Simulation summary

PBEsol run on Cd2MnO4 (Fmmm) finished: unit-cell edge length a = 5.141 Å, length of lattice vector b = 5.143 Å, unit-cell parameter c = 11.90 Å, ρ = 7.254 g/cm³, mean nearest-neighbor separation = 1.966 Å
PBE+U run on orthorhombic ScGdS₃ (Pnma) finished: unit-cell edge length a = 7.079 Å, length of lattice vector b = 9.558 Å, unit-cell parameter c = 6.437 Å; vs lab value: a = 7.036, b = 9.457, c = 6.383 Å (diffraction, on the paper's own axes)
PBE+U run on tetragonal MnCuRb₄F₈ (I4/mcm) finished: unit-cell edge length a = 6.122 Å, unit-cell parameter c = 27.54 Å
PBE+D3(BJ) run on rhombohedral zirconium(I) bromide (ZrBr) (R3̄m), (0001) in-plane biaxial strain of +0.8% finished: unit-cell edge length a = 3.515 Å, unit-cell parameter c = 27.89 Å, ρ = 5.714 g/cm³, mean nearest-neighbor separation = 2.767 Å, shortest Zr nearest-neighbour distance = 2.767 Å, longest Zr bond length in the first coordination shell = 3.086 Å; vs lab value: unstrained ZrBr (R-3m): a = 3.503, c = 28.071 Å (X-ray powder diffraction)
PBE run on hexagonal Ni₅Lu (P6/mmm) finished: unit-cell edge length a = 4.839 Å, unit-cell parameter c = 3.957 Å, ρ = 9.694 g/cm³, mean nearest-neighbor separation = 2.483 Å, shortest Lu nearest-neighbour distance = 2.794 Å, longest Lu bond length in the first coordination shell = 3.125 Å; vs lab value: a = 4.834, c = 3.969 Å (diffraction)
PBEsol run on monoclinic Cu₇InO₄ (C2/m), (100) in-plane biaxial strain of -1% finished: unit-cell edge length a = 6.428 Å, length of lattice vector b = 5.860 Å, unit-cell parameter c = 9.032 Å, ρ = 6.205 g/cm³, mean nearest-neighbor separation = 1.880 Å, shortest O nearest-neighbour distance = 1.819 Å
r2SCAN run on tetragonal SnNbPb₂O₆ (I4/m) (remark: doubtful: two programs disagree under PBEsol) finished: unit-cell edge length a = 5.732 Å, unit-cell parameter c = 8.309 Å, average of the 12 shortest interatomic distances from the Pb site = 2.899 Å
PBE run on orthorhombic InPtLaSi₂ (Pmm2), uniaxially strained by +1% along [100] finished: unit-cell edge length a = 4.418 Å, length of lattice vector b = 4.515 Å, unit-cell parameter c = 10.36 Å, ρ = 8.118 g/cm³, mean nearest-neighbor separation = 2.667 Å, shortest Si nearest-neighbour distance = 2.430 Å